Computed values

Q: What does GGA-PBE give for ZB GaAs?
A: The volume is 24.0 Å³/atom.
Experimentally, it has a volume of 22.59 Å³/atom (diffraction).

Q: What does GGA-PBEsol give for ZnMn2S4 [Fd-3m, #227]?
A: The net magnetic moment is 0.57 μB/atom.

Task: estimate the r²SCAN result for ZrO2 [P42/nmc].
Answer: lowest optical phonon at the zone centre (negative if imaginary) 102.8 cm⁻¹, mean electronic relative permittivity 5.075, long-wavelength refractive index (mean over directions) 2.253 and birefringence (extraordinary less ordinary index) -0.130
Measurements on ZrO2 (P42/nmc) find an electronic permittivity of 4.9 (tetragonal, average over directions). Measurements on ZrO2 (phase not stated) find a size of the birefringence of 0.07. Measurements on ZrO2 (tetragonal, P42/nmc) find a refractive index of 2.05 (film, visible region, approximate).

Task: estimate the MACE-MPA-0 (machine-learned potential) result for B1 TaC.
Answer: shear modulus (Hill average) 213.8 GPa, Young's modulus (Hill average) 541.2 GPa, elastic constant C11 746.0 GPa, elastic constant C12 204.4 GPa and elastic constant C44 182.5 GPa
Measurements on it find a shear modulus of 220 GPa (B1, 300 K), a Young's modulus of 550 GPa, a C11 of 550 GPa (B1, single crystal, neutron data), a C12 of 150 GPa (B1, single crystal, neutron data) and a C44 of 190 GPa (B1, single crystal, neutron data).

Q: What does GGA-PBEsol give for SrAl2HfO6 [I-42m, #121]?
A: The lattice constant a is 5.186 Å, the lattice constant c is 7.478 Å, the density is 6.870 g/cm³ and the mean distance to the nearest neighbour is 1.975 Å.

Q: What does r²SCAN+rVV10 give for PbAl2HfO6 [P4/mmm, #123] (remark: without LO-TO splitting)?
A: The highest zone-center phonon frequency is 868 cm-1.

Task: estimate the optB88-vdW result for A15 Nb3Ge.
Answer: bulk modulus 169 GPa

Q: What does GGA-PBEsol give for B2 YAu [Pm-3m]?
A: The volume is 22.4 Å³/atom.
As measured, it has a volume of 22.54 Å³/atom (diffraction).

Task: estimate the PET-OMat-S (machine-learned potential) result for GaAlNP [P3m1, #156].
Answer: bulk modulus 111 GPa

Task: estimate the PBE+U result for ScNb2Ni2O9 [Cmc21].
Answer: largest spin moment on one atom 1.660 μB

Task: estimate the r²SCAN+D3(BJ) result for NbF5 [I4/m, #87] (remark: doubtful).
Answer: volume 13.7 Å³/atom
In experiments on NbF5 (C2/m), the volume is 14.72 Å³/atom (diffraction).

Task: estimate the GGA-PBE result for LiInSn2O6 [Pmm2].
Answer: mean electron effective mass 0.22 m_e

Task: estimate the r²SCAN result for B2 NiMn [Pm-3m, #221] (remark: doubtful).
Answer: mean Fermi velocity 4.161 10⁵ m/s

Q: What does r²SCAN+D3(BJ) give for B2NP [P-6m2] (at 2 GPa)?
A: The hole mass (harmonic mean over directions) is 0.112 m_e.

Task: estimate the PBE+D3(BJ)+SOC result for CdHgBr2I2 [Pmm2, #25].
Answer: volume 35.9 Å³/atom

Task: estimate the GGA-PBEsol result for a sheet of GeSe (remark: without LO-TO splitting).
Answer: highest zone-center phonon frequency 236 cm-1

Q: What does MACE-MPA-0 (machine-learned potential) give for CoNiPbS4 [Cm, #8]?
A: The volume is 19.7 Å³/atom.

Task: estimate the GGA-PBE result for rock-salt AgF [Fm-3m] (remark: doubtful).
Answer: density of states within about 0.2 eV of the Fermi level 0.150 states/eV per atom

Q: What does GGA-PBEsol give for a sheet of PdNb2Se6 (on the lattice of PdNb2S6)?
A: The density of states within about 0.2 eV of the Fermi level is 0.206 states/eV per atom.

Q: What does GGA-PBEsol give for HfSi [Cmcm]?
A: The density of states within about 0.4 eV of the Fermi level is 0.369 states/eV per atom.

Q: What does GGA-PBE give for TbSmNi17 [R3m, #160] (remark: 4f levels left out)?
A: The calculated gap between filled and empty bands at the mesh's k-points, which can be wider than the band gap (0 if under 0.1 eV) is 0.00 eV.

Q: What does GGA-PBEsol give for ScCu3In2O6 [C2/m] (-0.8% biaxial strain in the (001) plane)?
A: The longest distance from O to its first shell of neighbours is 1.823 Å and the strain normal to the (001) plane is 0.529 %.

Task: estimate the PET-OMat-S (machine-learned potential) result for Ga5AlSb6 [Pm, #6].
Answer: volume 30.1 Å³/atom

Task: estimate the DFT-LDA result for SnGe5Si2 [R3m, #160] ((0001)-plane biaxial strain: -0.75%).
Answer: volume 22.2 Å³/atom